DFT results

We ran r2SCAN meta-GGA on Cu1 Rh2 Zr6 [#140] and found that its volume is 19 Å³/atom.

We ran r2SCAN meta-GGA on CaFeO(AsO4) [C2/c] and found that its volume is 12 Å³/atom.

We ran r2SCAN+rVV10 on Ac2 Br1 Gd1 O4 [#123] and found that its volume is 20 Å³/atom.

We ran r2SCAN meta-GGA on B2 Cd5 Ti2 Zn2 [#187] and found that its volume is 16 Å³/atom.

When Li1 Mg1 Na1 Se2 [#156] is calculated with r2SCANh, the volume is 22 Å³/atom.

We ran r2SCAN meta-GGA on B2 F7 K1 [#14] and found that its volume is 15 Å³/atom.

We ran r2SCAN meta-GGA on Nd2Si2O7 [C2/m] and found that its volume is 14 Å³/atom. As measured, Nd2Si2O7 (P212121) has a volume of 13.84 Å³/atom (diffraction).

We ran r2SCAN meta-GGA on Cs1 Ga1 Se1 Te1 [#71] and found that its volume is 39 Å³/atom.

When Ac1 K1 Mo2 O8 [#164] is calculated with HSE06 hybrid DFT, the volume is 21 Å³/atom.

When Li2 Mg4 Ni9 P3 [#164] is calculated with r2SCAN meta-GGA, the volume is 12 Å³/atom.

We ran r2SCAN meta-GGA on B6 Rh9 Sr2 [#191] and found that its volume is 14 Å³/atom.

We ran r2SCAN meta-GGA on Ca7 Mg1 [#229] and found that its volume is 40 Å³/atom.

When Mg2 Mn1 Na3 Se6 [#12] is calculated with r2SCAN meta-GGA, the volume is 22 Å³/atom.

When Ce1 O4 U1 [#166] is calculated with r2SCAN+U, the volume is 14 Å³/atom.

We ran r2SCAN meta-GGA on SrBeGe [P-6m2] and found that its volume is 22 Å³/atom.

We ran r2SCAN meta-GGA on Zr2PtIn8 [P4/mmm] and found that its volume is 22 Å³/atom.

When ScCm₃O₆ [#14] is calculated with r2SCAN meta-GGA, the volume is 14 Å³/atom.

We ran r2SCAN+U on Mo1 Ni1 O6 Sr2 [#87] and found that its volume is 12 Å³/atom. Measurements on it find a volume of 12.16 Å³/atom (diffraction).

When Mg1 Pt1 Sn2 [#225] is calculated with r2SCAN meta-GGA, the volume is 21 Å³/atom.

When Mn3 Se5 Sn1 [#20] is calculated with r2SCAN+rVV10, the volume is 22 Å³/atom.

When Pt3 Rb2 Se4 [#69] is calculated with HSE06 hybrid DFT, the volume is 29 Å³/atom.

When K1 Nd1 O4 Ti1 [#129] is calculated with r2SCAN+rVV10, the volume is 14 Å³/atom.

We ran GGA-PBE on Hf2 O6 Zr1 [#136] and found that its volume is 13 Å³/atom.

When Be2 F8 K2 Li1 Na1 [#164] is calculated with r2SCAN meta-GGA, the volume is 12 Å³/atom.